{"compound": "Ti2IrAl5", "space_group": "C2/m", "method": "PET-OMat-S (machine-learned potential)", "atomic volume [A^3/atom]": 15.6}
{"compound": "HfZr5O6", "space_group": "P-62m", "method": "TM", "atomic volume [A^3/atom]": 12.8}
{"compound": "laitakarite (Bi4Se3)", "system": "+2.4% uniaxial strain along [11-20]", "method": "r2SCAN+D3(BJ)", "atomic volume [A^3/atom]": 30.8, "measured": "unstrained Bi4Se3 (R-3m): volume 30.08 Å³/atom (diffraction)"}
{"compound": "La12Ga3Al", "space_group": "P4/mmm", "method": "PBEsol", "atomic volume [A^3/atom]": 28.5}
{"compound": "GdSc2ZnN", "space_group": "P4/mmm", "system": "at 7.5 GPa", "method": "MACE-MPA-0 (machine-learned potential)", "atomic volume [A^3/atom]": 17.5}
{"compound": "Kr (krypton)", "space_group": "R-3m", "method": "rev-vdW-DF2", "atomic volume [A^3/atom]": 45.6}
{"compound": "LiSeAsS", "space_group": "Cm", "method": "PBEsol", "atomic volume [A^3/atom]": 19.6}
{"compound": "Ta3TiC2Ge2", "space_group": "P3m1", "method": "r2SCAN", "atomic volume [A^3/atom]": 13.9}
{"compound": "RuGeO4", "space_group": "Cmmm", "method": "BEEF-vdW", "atomic volume [A^3/atom]": 10.5}
{"compound": "Ti2SiGeO8", "space_group": "I-4m2", "method": "PBEsol", "atomic volume [A^3/atom]": 10.1}
{"compound": "NbAs (niobium arsenide)", "space_group": "I41md", "method": "HSE06", "atomic volume [A^3/atom]": 17.2, "measured": "volume 17.39 Å³/atom (diffraction)"}
{"compound": "ordered MgS0.5Se0.5", "space_group": "I41/amd", "method": "PET-OMat-S (machine-learned potential)", "atomic volume [A^3/atom]": 19.4}
{"compound": "CB4Cl6O", "space_group": "R3m", "system": "at 2 GPa", "method": "r2SCAN+D3(BJ)", "atomic volume [A^3/atom]": 18.8, "measured": "CB4Cl6O (R3m) at ambient pressure: volume 22.69 Å³/atom (292 K, diffraction)"}
{"compound": "Zr2GaC", "space_group": "P63/mmc", "method": "PBEsol", "atomic volume [A^3/atom]": 16.6}
{"compound": "Nb3AlN2", "space_group": "P63/mmc", "method": "HSE06", "atomic volume [A^3/atom]": 12.9}
{"compound": "SrLaZn2Si2", "space_group": "Pmma", "method": "PBEsol", "atomic volume [A^3/atom]": 22.3}